When rutile GeO2 [#136] is calculated with r²SCAN0, the a is 4.370 Å and the unit-cell edge length c is 2.844 Å. In the lab, it shows a = 4.396 Å (298 K, X-ray powder diffraction).

When CsCl-type LuPd is calculated with rev-vdW-DF2, the a is 3.415 Å. Experimentally, it has a = 3.415 Å (diffraction).

We ran rVV10 on wurtzite-stannite Cu2CdGeS4 [#31] and found that its a is 7.806 Å, its lattice constant b is 6.637 Å and its unit-cell edge length c is 6.388 Å. In experiments on Cu2CdGeS4 (Pmn21), a = 7.702, b = 6.549, c = 6.293 Å (orthorhombic wurtzite-like, diffraction, on the paper's own axes).

We ran B3LYP on half-Heusler ZrCoSb [#216] and found that its a is 6.112 Å. Experimentally, it has a = 6.068 Å (MgAgAs type (half-Heusler)).